With DFT (PBEsol), we obtain for fluorite-type CrO2 in Fm-3m a net magnetic moment μ of 0.7 μ_B/atom. In experiments on CrO2 (rutile, P42/mnm), the saturation moment per atom is 0.667 μB.
With DFT-LDA, we obtain for Ni5AuSn6 in R-3 (at 12 gigapascals) a theoretical bandgap energy of 0.0 eV.
With rSCAN, we obtain for MgBeGe2P4 in I-4 (under biaxial strain of -3.6% in the (001) plane, other dimensions fixed) a strain energy of 31.49 meV atom⁻¹ and an average of the two in-plane principal stresses (tension taken as positive) of -7.578 GPa.
With MACE-MPA-0 (machine-learned potential), we obtain for Cu2TiAs2 in P-3m1 (lattice fixed to that of Cu2HfAs2) a lowest optical phonon frequency at Γ (imaginary shown as negative) of 66.95 1/cm.
Calculations on Zr2Co2FeNi in C2/m with r2SCAN meta-GGA yield a Fe-site bond length averaged over the 6 nearest neighbours of 2.444 Å.
Calculations on GeTe2 in P2_1/c (at 1.5 gigapascals) with rVV10 (remark: without LO-TO splitting) yield a top zone-centre optical mode of 212 1/cm.
With LDA (VWN), we obtain for CdBeZn2S4 in P3m1 (lattice fixed to that of MgBeZn2S4) a theoretical bandgap energy of 1.7 eV.
With r2SCAN meta-GGA, we obtain for L10 CoPd a lattice parameter a of 2.641 Å, a c lattice constant of 3.764 Å, a calculated density of 10.46 g cm⁻³, a mean nearest-neighbour (NN) spacing of 2.641 Å and an average distance between Pd and its 12 nearest neighbours of 2.648 Å.
With HSE06+D3, we obtain for F in R-3m (at 2 gigapascals) (remark: doubtful: two programs disagree under rVV10) a theoretical bandgap energy of 5.7 eV.
Calculations on AgNCO in P2_1/m (uniaxial strain ∥ [100]: -4.5%) with r2SCANh yield a theoretical bandgap energy of 4.1 eV.
With r2SCAN+D3(BJ), we obtain for ordered GaTe0.5S0.5 in P6_3mc (+2.4% biaxial strain parallel to (0001)) a strain energy of 9.778 meV atom⁻¹ and an average of the two in-plane principal stresses (tension taken as positive) of 2.417 GPa.
With HSE06 hybrid DFT, we obtain for Cs2HfCl4Br2 in C2/m a theoretical bandgap energy of 5.0 eV.
With r2SCAN meta-GGA, we obtain for CoNiCuSn2 in P3m1 (+2% biaxial strain in the (11-20) plane) an average volume per atom of 16 Å^3/atom.
With DFT-LDA, we obtain for ZnMoO4 in I41/a an average volume per atom of 10 Å^3/atom. When ZnMoO4 (P-1) is measured, the volume is 14.27 Å³/atom (diffraction).
Calculations on KSnH in P2_1/m with PET-MAD-S 1.6 (machine-learned potential) yield an E_form of -0.3 eV atom⁻¹.
Calculations on LaCuRhGe2 in I-4m2 with WC yield an electronic density of states near the Fermi level (within about 0.2 eV) of 0.705 states/eV per atom.
With DFT (PBEsol), we obtain for Mg4IrPtAl2 in P-6m2 (remark: without LO-TO splitting) a top zone-centre optical mode of 357 1/cm.
Calculations on PbSe2 in I4/mcm with DFT (PBEsol) yield an average volume per atom of 26 Å^3/atom.
Calculations on YMnPb in P63/mmc with MS-PBEl yield an electronic density of states near the Fermi level (within about 0.2 eV) of 1.008 states/eV per atom, a spin polarization ratio near the Fermi energy of -52.28 % and a maximum site-projected spin moment of 3.966 μ_B.
With DFT (PBEsol), we obtain for Ir3Pb2Al in P4/mmm (lattice fixed to that of Ir3Ga2Al) a lowest optical phonon frequency at Γ (imaginary shown as negative) of 90.91 1/cm.
With HSE06 hybrid DFT, we obtain for Zr2CuAs4 in P-4m2 an electronic density of states near the Fermi level (within about 0.2 eV) of 0.163 states/eV per atom, a G_H of 64.09 GPa, a polycrystalline Young's modulus (Hill) of 161.7 GPa, an elastic constant C11 of 214.5 GPa, an elastic constant C12 of 90.43 GPa and an elastic constant C13 of 75.42 GPa.
With rigid-ion Morse (force field), we obtain for CaAl2Ge2O8 in P-3 a compression modulus of 103 GPa.
Calculations on RbLi2BiCl6 in R-3 with AM05 yield an E_form of -1.7 eV atom⁻¹.
With mBEEF, we obtain for Nb3Au2 in I4/mmm (+2.4% biaxial strain in the (001) plane) an average volume per atom of 18 Å^3/atom. In experiments on unstrained Nb3Au2 (I4/mmm), the volume is 17.34 Å³/atom (diffraction).